DFT results

## Zr4In3 (space group P6/mmm)
MACE-MPA-0 (machine-learned potential) results
remark: without LO-TO splitting
highest zone-center phonon: 207 cm-1

## K2VMnF6 (space group Fm-3m)
r²SCAN results
remark: without LO-TO splitting
highest zone-center phonon: 528 cm-1

## orthorhombic HfPb$_{2}$GeO$_{8}$ (space group Cmm2)
r²SCAN results
remark: without LO-TO splitting
highest zone-center phonon: 759 cm-1

## Ba$_{2}$FeWO$_{6}$ double perovskite (space group Fm$\bar{3}$m)
PET-OMat-S (machine-learned potential) results
remark: without LO-TO splitting
highest zone-center phonon: 763 cm-1

## cubic Sr$_{3}$PBr$_{3}$ (space group Pm$\bar{3}$m)
PET-MAD-S 1.6 (machine-learned potential) results
remark: without LO-TO splitting
highest zone-center phonon: 188 cm-1

## W3Ru (space group Immm)
HSE results
remark: without LO-TO splitting
highest zone-center phonon: 213 cm-1

## orthorhombic Ba$_{4}$AlGa$_{3}$O$_{10}$ (space group Fmm2)
r²SCAN results
remark: without LO-TO splitting
highest zone-center phonon: 732 cm-1

## CO2 (space group Pnma)
rVV10 results
remark: without LO-TO splitting
highest zone-center phonon: 2320 cm-1
experiment: CO2 (alpha-CO2 (cubic), Pa-3): highest zone-centre phonon 2344 cm⁻¹ (film, 65 K, infrared transmission spectroscopy)

## MgScPtRh (space group F-43m)
GGA-PBEsol results
remark: without LO-TO splitting
highest zone-center phonon: 304 cm-1

## Cd5STe4 (space group R3m), +1.6% uniaxial strain along [1-100]
HSE results
remark: without LO-TO splitting
highest zone-center phonon: 268 cm-1

## CaMoO4 (space group P2/c)
r2SCAN+D3(BJ)-ATM results
remark: without LO-TO splitting
highest zone-center phonon: 883 cm-1
experiment: CaMoO4 (scheelite, I41/a): highest zone-centre phonon 880 cm⁻¹ (powder, Raman)

## rhombohedral ZnSiN$_{2}$ (space group R$\bar{3}$m)
GGA-PBEsol results
remark: without LO-TO splitting
highest zone-center phonon: 725 cm-1

## rhombohedral SrPbF$_{6}$ (space group R$\bar{3}$), at the lattice parameters of BaPbF$_{6}$
r²SCAN results
remark: without LO-TO splitting
highest zone-center phonon: 507 cm-1

## Mg3Cd3Se5Te (space group P3m1), -2.4% uniaxial strain along [0001]
MACE-MPA-0 (machine-learned potential) results
remark: without LO-TO splitting
highest zone-center phonon: 286 cm-1

## Heusler TiCo$_{2}$Sn
GGA-PBEsol results
remark: without LO-TO splitting
highest zone-center phonon: 229 cm-1

## tetragonal Cr$_{2}$In (space group I4/mmm)
GAM results
remark: without LO-TO splitting
highest zone-center phonon: 354 cm-1